DFT results

* tetragonal HfZrGe2O8 (I-4m2, tetragonal), (100) biaxial strain, ε∥ = +3%, ε⊥ = 0: DFT-LDA theoretical bandgap energy 3.78 eV
* monoclinic Al3Ga2NPAs3 (Cm, monoclinic): r2SCAN0+SOC theoretical bandgap energy 2.04 eV
* SrCdBiF (P4/nmm), -2% uniaxial strain along [110]: DSH theoretical bandgap energy 1.04 eV
* rhombohedral Ti3C (R-3c, rhombohedral): DFT (PBEsol) theoretical bandgap energy 0.00 eV
* Sr4Ga2Al (R-3m): HSE06 hybrid DFT theoretical bandgap energy 0.00 eV
* orthorhombic CsBrF2 (Pnnm, orthorhombic), external pressure of 2 GPa: DD-r2SCANH theoretical bandgap energy 7.59 eV
* tetragonal AgIn3As2S2 (P-4m2, tetragonal), external pressure of 1.5 GPa: DFT (PBEsol) theoretical bandgap energy 0.00 eV
* NbSi3CGe3 (Amm2): HSE06 hybrid DFT theoretical bandgap energy 0.00 eV
* spinel ZnGa2O4 (Fd-3m, cubic), uniaxial [110] strain of +3%: r2SCAN meta-GGA theoretical bandgap energy 3.09 eV
* tetragonal Pt2SSe (P-4m2, tetragonal): r2SCANh theoretical bandgap energy 1.23 eV
* RbLiTeCl6 (P312): HSE06 hybrid DFT theoretical bandgap energy 3.95 eV
* In4N3As (P3m1), -3.6% uniaxial strain along [0001], other dimensions held: HSE06 hybrid DFT theoretical bandgap energy 0.00 eV
* tetragonal LaVO4 (I41/amd): DD-r2SCANH theoretical bandgap energy 5.68 eV [measured: LaVO4 (monoclinic monazite, P21/c): band gap = 3.5 eV (powder)]
* rhombohedral InAl3Sb4 (R3m, rhombohedral): DD-r2SCANH theoretical bandgap energy 1.52 eV
* tetragonal BaTl2Te4 (P4/nbm, tetragonal): HSE06 hybrid DFT theoretical bandgap energy 0.34 eV
* monoclinic NaAlSeS (C2, monoclinic): HSE06 hybrid DFT theoretical bandgap energy 3.98 eV